{"compound": "Er3Ni6Al2", "space_group": "Im-3m", "method": "PBE", "formation energy [eV per atom]": -0.59}
{"compound": "MgSn2ZnO4 (magnesium tin zinc oxide)", "space_group": "P4mm", "method": "PBE+D3(BJ)", "mean electron effective mass [electron masses]": 0.38}
{"compound": "hcp Co", "space_group": "P63/mmc", "method": "PBEsol", "volume [Å³ per atom]": 10.4, "lab value": "volume = 11.07 Å³/atom (diffraction)"}
{"compound": "Sc3In2GaN6", "space_group": "R3", "method": "PBE", "lowest optical phonon at the zone centre (negative if imaginary) [cm⁻¹]": 104.1, "mean electronic relative permittivity": 6.894, "long-wavelength refractive index (mean over directions)": 2.626}
{"compound": "Cd6S2Se3Te", "space_group": "P31m", "method": "TASK", "hole mass (harmonic mean over directions) [m_e]": 0.390}
{"compound": "cubic gallium nitride", "system": "+2% isotropic strain within the (110) plane", "method": "LDA", "mean electron effective mass [electron masses]": 0.15, "lab value": "unstrained GaN (zincblende, F-43m): electron mass = 0.15 m_e"}
{"compound": "SnSi4C5", "space_group": "I-4m2", "system": "+5.4% [100]/[001] shear strain", "method": "r²SCAN", "energy relative to the unstrained cell [meV/atom]": 21.26, "shear stress [GPa]": 11.11}
{"compound": "BC8 silicon", "method": "WC", "volume [Å³ per atom]": 18.1, "lab value": "volume = 18.26 Å³/atom (diffraction)"}
{"compound": "Na2H2OTe", "space_group": "Pm", "system": "-2% uniaxial strain along [010]", "method": "PBEsol", "energy relative to the unstrained cell [meV/atom]": 0.956, "uniaxial stress, positive in tension [GPa]": -0.777}
{"compound": "BiSbSe3", "system": "atomically thin sheet, in-plane strain: +4%, biaxial", "method": "r²SCAN", "remark": "doubtful", "ionization potential [eV]": 6.07}
{"compound": "Lu2CoIn3 intermetallic", "space_group": "P6_3/mmc", "method": "MACE-MPA-0 (machine-learned potential)", "shear modulus (Hill average) [GPa]": 38.67, "Young's modulus (Hill average) [GPa]": 99.29, "elastic constant C11 [GPa]": 117.4, "elastic constant C12 [GPa]": 55.92, "elastic constant C13 [GPa]": 47.61, "elastic constant C33 [GPa]": 154.3}
{"compound": "Fe2AsSb", "space_group": "Amm2", "method": "PBEsol", "density of states within about 0.4 eV of the Fermi level [states/eV per atom]": 0.961, "spin polarisation near the Fermi level [%]": -38.04, "largest spin moment on one atom [μB]": 1.171}